Q: What does hybrid DFT (HSE06) give for RuZnSn [Fdd2, orthorhombic]?
A: The computed lowest direct bandgap is 1.06 eV.

Q: What does hybrid DFT (HSE06) give for Na2ZnGeO4 [Pmn21, orthorhombic]?
A: The computed lowest direct bandgap is 4.19 eV and the calculated density is 3.87 g/cc.

Q: What does hybrid DFT (HSE06) give for rocksaline MgMoN2?
A: The computed lowest direct bandgap is 2.38 eV.

Task: estimate the DFT (r2SCAN) result for monoclinic NiP2 [C2/c].
Answer: computed lowest direct bandgap 0.54 eV
In experiments on it, the band gap is 0.73 eV (optical absorption edge at room temperature).

Q: What does r2SCAN+rVV10 give for zinc-blende GaSb [F-43m, cubic]?
A: The computed lowest direct bandgap is 0.52 eV.
When GaSb (F-43m) is measured, the band gap is 0.7 eV (zincblende, 300 K).

Q: What does DFT (r2SCAN) give for ordered Ge0.5Si0.5As [Cm, monoclinic]?
A: The computed lowest direct bandgap is 1.44 eV.

Q: What does hybrid DFT (HSE06) give for In3AsS3 [Cm, monoclinic]?
A: The computed lowest direct bandgap is 1.32 eV.

Task: estimate the hybrid DFT (HSE06) result for ZnBiAs [P41212, tetragonal].
Answer: computed lowest direct bandgap 0.72 eV

Q: What does hybrid DFT (HSE06) give for Cs4Zn2SnGeTe8 [Cc, monoclinic]?
A: The computed lowest direct bandgap is 1.27 eV and the bandgap calculated with spin–orbit coupling (SOC) is 1.13 eV.

Task: estimate the hybrid DFT (HSE06) result for CsCdAs [P63/mmc].
Answer: computed lowest direct bandgap 0.55 eV and bandgap calculated with spin–orbit coupling (SOC) 0.44 eV

Task: estimate the hybrid DFT (HSE06) result for Hg2SiP2S [I-4m2, tetragonal].
Answer: computed lowest direct bandgap 0.48 eV

Q: What does r2SCAN+U give for rutile NiF2 [P42/mnm]?
A: The computed lowest direct bandgap is 4.77 eV.
As measured, it has a band gap of 9.0 eV.

Task: estimate the HSEsol result for K2Cu4O3 [I-4m2].
Answer: computed lowest direct bandgap 2.65 eV, calculated density 3.94 g/cc and decomposition energy (negative if stable) 49 meV/atom

Q: What does HSE06+D3 give for α-BeCl2?
A: The computed lowest direct bandgap is 8.11 eV, the calculated density is 2.04 g/cc and the decomposition energy (negative if stable) is 13 meV/atom.
As measured, BeCl2 (Ibam) has a density of 1.9 g/cm³ (orthorhombic, 298 K).

Task: estimate the hybrid DFT (HSE06) result for Ag2RhIrS4 [P-3m1, trigonal].
Answer: computed lowest direct bandgap 2.07 eV, calculated density 6.80 g/cc and decomposition energy (negative if stable) 1 meV/atom

Task: estimate the hybrid DFT (HSE06) result for ZnSiSe3 [I-42d, tetragonal].
Answer: computed lowest direct bandgap 3.14 eV